DFT results

formula & space group & system & method & remark & result & measured \\
\hline
Ta$_2$IrCo$_5$ & Amm2 & ε$_{biax}$ = -3.6% in the (010) plane & WC & - & density of states within about 0.2 eV of the Fermi level 0.935 states/eV per atom & - \\
rock salt ScN & Fm$\bar{3}$m & ε$_{biax}$ = +4.5% in the (001) plane & LDA & - & volume 11.6 Å³ per atom & unstrained ScN (Fm-3m): volume = 10.94 Å³/atom (diffraction) \\
SnZrWSe$_6$ & P3m1 & at 4 GPa & rev-vdW-DF2 & - & lattice constant a 3.604 Å; lattice constant c 17.49 Å; density 7.324 g/cm³; mean distance to the nearest neighbour 2.628 Å; shortest distance from Zr to its first shell of neighbours 2.649 Å; longest distance from Zr to its first shell of neighbours 2.657 Å & - \\
TiCo$_2$Al$_2$ & I4/mmm & ε$_{biax}$ = +2% in the (001) plane & LDA & - & magnetic moment 0.46 μB per atom & - \\
Pb2O3 & P21/c & +3.6% uniaxial strain along [100] & PBEsol & - & hole mass (harmonic mean over directions) 2.234 m_e; energy relative to the unstrained cell 6.355 meV/atom; uniaxial stress, positive in tension 3.736 GPa & - \\
NiCu2Al3 & Fmm2 & - & r²SCAN & - & density 5.522 g/cm³; mean distance to the nearest neighbour 2.394 Å; lattice constant a 4.636 Å; lattice constant b 8.224 Å; lattice constant c 8.415 Å; mean distance from the Ni site to its 13 nearest neighbours 2.765 Å & - \\
orthorhombic CaCl2 & Pnnm & +2% biaxial strain in the (100) plane, other dimensions held & MACE-MPA-0 (machine-learned potential) & doubtful & energy relative to the unstrained cell 4.385 meV/atom; mean in-plane stress, positive in tension 1.170 GPa & - \\
SrAl$_2$SnO$_6$ & R32 & - & PBEsol & - & volume 10.4 Å³ per atom & - \\